First-principles data

CsMg2Zn2As3 (space group P-4m2), neutral As-on-Mg antisite (As_Mg), 32 atoms per supercell / MN15 (remark: doubtful: a hybrid seldom loses a moment, so this one has probably kept a false state from its start) / calculated widest gap near the Fermi level: 0.578 eV / calculated gap between filled and empty levels: 0.000 eV / net spin moment of the cell: 0.000 μB / largest spin moment on one atom: 0.000 μB
CdZn5SSe5 (space group Cm), neutral native Zn interstitial (Zn_i), 36 atoms per supercell / r2SCAN+rVV10 / calculated widest gap near the Fermi level: 0.573 eV / calculated gap between filled and empty levels: 0.114 eV
CsVI3 (space group P63/mmc) / hybrid DFT (HSE06) (remark: not the ground state) / calculated widest gap near the Fermi level: 3.409 eV / calculated gap between filled and empty levels: 3.409 eV / largest spin moment on one atom: 2.817 μB; vs measured: ordered moment 1.64 μB (CsNiCl3 type, for V, neutron diffraction)
Li4SrAs2 (space group R-3m), Bi substituting for As, 1 in 14 / B3PW91 / calculated widest gap near the Fermi level: 1.929 eV / calculated gap between filled and empty levels: 1.929 eV
Bi2In3SbTe9, two-dimensional (2D) nanosheet / hybrid DFT (HSE06) / calculated widest gap near the Fermi level: 0.662 eV / calculated gap between filled and empty levels: 0.662 eV
BSF (space group Amm2) / MS-B86bl / calculated widest gap near the Fermi level: 3.046 eV / calculated gap between filled and empty levels: 3.046 eV
B4PAs2Sb (space group Cm) / DFT (LDA) / calculated widest gap near the Fermi level: 0.843 eV / calculated gap between filled and empty levels: 0.843 eV
Pb2Sn8Se5Te5 (space group P1), neutral Pb vacancy (next to 6 Se), 40-atom cell / mTASK / calculated widest gap near the Fermi level: 0.605 eV / calculated gap between filled and empty levels: 0.000 eV
hexagonal beta-CuCNS, Cu-site In (In_Cu), 1 out of 18 / hybrid DFT (HSE06) / calculated widest gap near the Fermi level: 3.378 eV / calculated gap between filled and empty levels: 3.378 eV; vs measured: undoped CuCNS (P63mc): band gap 3.6 eV
SrBiO2Cl (space group P21/m) / hybrid DFT (HSE06) / calculated widest gap near the Fermi level: 4.733 eV / calculated gap between filled and empty levels: 4.733 eV; vs measured: SrBiO2Cl (Cmcm): band gap 3.5 eV (powder)
Mo2SSeTe2, two-dimensional (2D) nanosheet / DFT (r2SCAN) / calculated widest gap near the Fermi level: 1.333 eV / calculated gap between filled and empty levels: 1.333 eV
MgZn2Se3 (space group I-4m2) / r2SCAN+rVV10 / calculated widest gap near the Fermi level: 2.250 eV / calculated gap between filled and empty levels: 2.250 eV
Ba4SeTe3 (space group Cmmm), neutral Ba vacancy defect (Vac_Ba) (next to 2 Se and 4 Te), 32 atoms per supercell / r2SCAN+D3(BJ) (remark: doubtful: the moment doesn't fit the electron count, so bands are partly filled on this k-mesh) / calculated widest gap near the Fermi level: 1.954 eV / calculated gap between filled and empty levels: 0.000 eV
Cs2GeCl5Br (space group I4mm), Br-site Se (Se_Br), 1 out of 4 / r2SCAN0 (remark: doubtful) / calculated widest gap near the Fermi level: 2.649 eV
GeSi5 (space group R3) / hybrid DFT (HSE06) / calculated widest gap near the Fermi level: 0.942 eV / calculated gap between filled and empty levels: 0.942 eV
YOCl (space group R-3m), O-site S (S_O), 1 out of 8 / rVV10 / calculated widest gap near the Fermi level: 3.333 eV / calculated gap between filled and empty levels: 3.333 eV
MgBeSi2P4 (space group I-4) / hybrid DFT (HSE06) / calculated widest gap near the Fermi level: 2.007 eV / calculated gap between filled and empty levels: 2.007 eV
sinoite (Si2N2O), Si-site Rh (Rh_Si), 1 out of 12 / DFT (PBEsol) / calculated widest gap near the Fermi level: 2.353 eV / calculated gap between filled and empty levels: 0.523 eV
MgCdZnO3 (space group P-4m2), neutral O vacancy defect (Vac_O) (next to 2 Cd and 2 Zn), 48 atoms per supercell / hybrid DFT (HSE06) / calculated widest gap near the Fermi level: 1.563 eV / calculated gap between filled and empty levels: 1.563 eV
CsGeBiBr6 (space group P312), Te substituting for Br, 1 in 18 / B3PW91 / calculated widest gap near the Fermi level: 1.881 eV / calculated gap between filled and empty levels: 1.742 eV / net spin moment of the cell: 1 μB / largest spin moment on one atom: 0.545 μB
YSc4N5 (space group C2/m), neutral Y-on-Sc antisite (Y_Sc) (site 2 of 2), 30 atoms per supercell / rSCAN / calculated widest gap near the Fermi level: 0.394 eV / calculated gap between filled and empty levels: 0.394 eV
ScSeS (space group P-1), neutral Se vacancy defect (Vac_Se), 36 atoms per supercell / PBEsol0 / calculated widest gap near the Fermi level: 2.345 eV / calculated gap between filled and empty levels: 2.345 eV
K2PtC6N6 (space group P-31m) / r2SCAN+D3(BJ) / calculated widest gap near the Fermi level: 6.084 eV / calculated gap between filled and empty levels: 6.084 eV
In2AlPAs2 (space group P3m1) / PBE0 / calculated widest gap near the Fermi level: 1.839 eV / calculated gap between filled and empty levels: 1.839 eV
Cd4ZnS4Te (space group I-4m2), S-site As (As_S) (next to 4 Cd), 1 out of 12 / DFT (LDA) / calculated widest gap near the Fermi level: 0.374 eV / calculated gap between filled and empty levels: 0.000 eV
tetragonal AgInS2, Ag-site Na (Na_Ag), dopant: Na, 25% / hybrid DFT (HSE06) / calculated widest gap near the Fermi level: 1.803 eV / calculated gap between filled and empty levels: 1.803 eV; vs measured: undoped AgInS2 (I-42d): band gap 1.87 eV (300 K)
BaP2O4H4 (space group Ccce), Cl substituting for O, 1 in 16 / r2SCAN0 (remark: doubtful) / calculated widest gap near the Fermi level: 3.648 eV
MgZnSn3O8 (space group Cm), neutral Sn vacancy defect (Vac_Sn) (site 2 of 2), 26 atoms per supercell / hybrid DFT (HSE06) (remark: doubtful) / calculated widest gap near the Fermi level: 1.335 eV
Cu2ZnSnO4 (space group C2/m), Zn-site Ga (Ga_Zn), 1 out of 4 / hybrid DFT (HSE06) / calculated widest gap near the Fermi level: 1.363 eV / calculated gap between filled and empty levels: 0.000 eV
CaCO3-IIIb, neutral Ca vacancy defect (Vac_Ca) (8-fold site), 40 atoms per supercell / r2SCAN+D3(BJ)-ATM / calculated widest gap near the Fermi level: 5.665 eV / calculated gap between filled and empty levels: 0.000 eV
MgBi2O6 (space group P42/mnm), Bi-site Sb (Sb_Bi), 1 out of 8 / DFT (r2SCAN) / calculated widest gap near the Fermi level: 0.223 eV / calculated gap between filled and empty levels: 0.223 eV; vs measured: MgBi2O6 (P42/mnm): optical gap 1.8 eV (at an unstated temperature, on a degenerate n-type polycrystal)
Sr3CaS4 (space group P4/mmm), N substituting for S (next to 6 Sr), 1 in 16 / rev-vdW-DF2 / calculated widest gap near the Fermi level: 1.863 eV / calculated gap between filled and empty levels: 0.000 eV